Simulation summary

[r2SCAN] monoclinic ZnTi2Sb3 (space group C2/m, no. 12): formation energy = -0.38 eV/atom
[r2SCAN] CdZnP4 (space group Pc): bulk modulus = 68 GPa
[r2SCAN] tetragonal CuLaOS (space group P4/nmm, no. 129), (1 0 1) surface plane: surface energy = 0.78 J/m^2
[r2SCAN+U] triclinic VIrZr10O24 (space group P1, no. 1): bulk modulus = 192 GPa
[r2SCAN] hexagonal Mo3Nb4Rb4O14 (space group P-6, no. 174): magnetic moment = 0.00 μB/atom
[r2SCAN] cubic Al32Au15Ir (space group Im-3m, no. 229): calculated density = 7.69 g/cm3, E_compound − E_competing phases = 1 meV per atom, cohesion energy = 4.12 eV/atom, DOS(EF) = 0.26 per eV per atom
[HSE06] trigonal Hf2Al2Sc5CsN10 (space group P-3m1, no. 164): calculated minimum direct energy gap = 0.90 eV
[r2SCAN+rVV10] tetragonal BiTiNa (space group I4/mmm, no. 139): calculated Eg = 0.00 eV
[r2SCAN] cubic AlSc3Mn2O8 (space group P4_332, no. 212), (2 1 0) surface plane: surface energy = 1.60 J/m^2
[r2SCAN+rVV10] trigonal Ga2Mg2Te2S3 (space group P-3m1, no. 164): bulk modulus = 37 GPa
[r2SCANh] trigonal Ca23ZnSb8B8O24 (space group P3, no. 143): formation energy = -2.57 eV/atom
[r2SCAN+rVV10] Ni3P (space group Pnma), (301) surface, no spin: surface energy = 2.18 J/m^2
[r2SCAN+D4] monoclinic BiAsO3 (space group P2_1/c, no. 14): shear modulus = 17 GPa, tensile modulus = 44 GPa
[r2SCAN] tetragonal SiC2 (space group P4_12_12, no. 92): me* = 0.83 m₀
[r2SCAN] tetragonal InAu6Pd (space group I4/mmm, no. 139), (1 1 6) surface plane: surface energy = 0.95 J/m^2
[r2SCAN] cubic Ir4Cu3O12 (space group Im-3, no. 204), (3 1 0) surface plane: ΔE_H* (r2SCAN) = -1.58 eV, CH3 adsorption energy (r2SCAN) = -0.40 eV, E_ads(H) − E_ads(CH3) (r²SCAN) = -1.18 eV
[an estimate of Ce³⁺'s light (PBEsol ΔSCF and a learned potential's force constants, scaled to measurement)] tetragonal Ba3Si2O5Br4 (space group P42_12, no. 90), site: Ba1 (remark: in a strongly distorted host): est. Ce(III) 5d-to-4f transition energy in emission = 3.25 eV
[r2SCAN] monoclinic Ti8Rb2Cs3O18 (space group Pm, no. 6): calculated density = 4.51 g/cm3, E_compound − E_competing phases = 43 meV per atom, cohesion energy = 5.95 eV/atom, DOS(EF) = 0.17 per eV per atom
[r2SCAN] rhombohedral Ni3Co (space group R-3m, no. 166), (01-12) surface plane: surface energy = 2.28 J/m^2
[r2SCAN] monoclinic La9K11H2O18 (space group C2/m, no. 12): calculated density = 4.35 g/cm3, cohesion energy = 5.08 eV/atom
[HSE06] monoclinic Lu2Si2O7 (space group P2_1/c, no. 14): calculated Eg = 6.69 eV; vs measured: Lu2Si2O7 (C2/m): optical gap = 7.15 eV (10 K, exciton peak in synchrotron VUV luminescence excitation)
[r2SCAN] hexagonal NbZrC2 (space group P6_3/mmc, no. 194), (10-13) surface plane: surface energy = 2.48 J/m^2
[r2SCAN] orthorhombic ordered K0.5Na0.5BTeO5 (space group Pna2_1, no. 33), (2 1 1) surface plane (remark: perhaps lowered by a distortion): surface energy = 0.94 J/m^2
[r2SCAN] Sc6Al4B9 (space group P-3m1): formation energy = -0.67 eV/atom